When FeTc2F8 (iron technetium fluoride) in P-1 is calculated with r²SCAN+U, the conduction-band density-of-states effective mass is 32 m_0, the conduction band effective density of states N_c at 300 K is 4.4e+21 cm⁻³, the ΔE to next CB (same spin) is 0.00 eV, the density-of-states mass m_d* for holes is 30 m_0, the N_V (300 K) is 4.2e+21 cm⁻³ and the VB1–VB2 splitting in the spin channel of the VBM is 0.85 eV.
We ran DFT (r2SCAN) on CdAs2 (cadmium arsenide) in Pna21 and found that its r2SCAN band gap before spin-orbit correction is 1.26 eV. Experiment gives CdAs2 (I4122) a band gap of 0.99 eV (300 K, optical absorption).
When La2Pd12Sb7 (lanthanum palladium antimonide) in P-3 is calculated with DFT (r2SCAN), the Sb 5s orbital occupancy per atom is 1.5, the occupied Sb 5s band centre relative to E_F is -10.17 eV, the Sb 5p orbital occupancy per atom is 3.4 and the occupied Sb 5p band centre relative to E_F is -3.85 eV.
We ran DFT (r2SCAN) on CsNpVO6 in Imma and found that its conduction-band density-of-states effective mass is 2.4 m_0, its conduction band effective density of states N_c at 300 K is 9.1e+19 cm⁻³, its ΔE to next CB (same spin) is 0.00 eV, its density-of-states mass m_d* for holes is 40 m_0, its N_V (300 K) is 6.4e+21 cm⁻³ and its VB1–VB2 splitting in the spin channel of the VBM is 0.00 eV.
When K3DySi2O7 in P63/mcm is calculated with hybrid DFT (HSE06) (remark: 4f levels left out), the computed minimum direct band gap is 5.32 eV.
We ran r²SCAN shifted to the HSE06 gap with spin–orbit coupling on BiB2O4(OH) in P31 and found that its ordinary refractive index at 589 nm is 2.03 and its index of refraction along c at a wavelength of 589 nm is 2.04.
When SrCa2CuF8 (strontium calcium copper fluoride) in P-1 is calculated with r²SCAN+U, the average Bader charge of Sr is 1.71 e, the average Bader charge of Ca is 1.70 e, the average Bader charge of Cu is 1.42 e and the average Bader charge of F is -0.82 e.
When Sc5InGe2 in I4/mcm is calculated with DFT (r2SCAN), the PDOS(E_F) of scandium 3d orbitals per eV per atom of Sc is 0.61, the PDOS(E_F) of indium 5s orbitals per eV per atom of In is 0.002, the PDOS(E_F) of indium 5p orbitals per eV per atom of In is 0.15, the PDOS(E_F) of germanium 4s orbitals per eV per atom of Ge is 0.013 and the PDOS(E_F) of germanium 4p orbitals per eV per atom of Ge is 0.12.
We ran DFT (r2SCAN) on intermetallic YbPdIn in P-62m and found that its In 5s orbital occupancy per atom is 1.0, its occupied In 5s band centre relative to E_F is -5.78 eV, its In 5p orbital occupancy per atom is 2.0 and its occupied In 5p band centre relative to E_F is -2.50 eV.
When Bi2FeTiO6 (bismuth iron titanium oxide) in C2/c is calculated with r²SCAN+U shifted to the HSE06 gap, the n(589 nm) at 3° from the a axis is 2.60, the refractive index n along [010] at λ = 589 nm is 2.69 and the principal refractive index at 589 nm (axis nearly normal to the ab plane) is 2.70.
When Hf2Ni2AlSb (hafnium nickel aluminum antimonide) in I-42d is calculated with DFT (r2SCAN), the E_hull is 0.0 meV/atom, the cohesive energy of the solid is 5.40 eV atom⁻¹, the ρ_calc is 9.66 g/cm3 and the formation enthalpy with spin-orbit coupling is -0.704 eV atom⁻¹.
We ran DFT (r2SCAN) on LaPd2SnAs in P4/nmm and found that its mean atoms-in-molecules (AIM) basin volume for La is 22.8 Å3, its mean atoms-in-molecules (AIM) basin volume for Pd is 20.9 Å3, its mean atoms-in-molecules (AIM) basin volume for Sn is 22.8 Å3 and its mean atoms-in-molecules (AIM) basin volume for As is 19.7 Å3.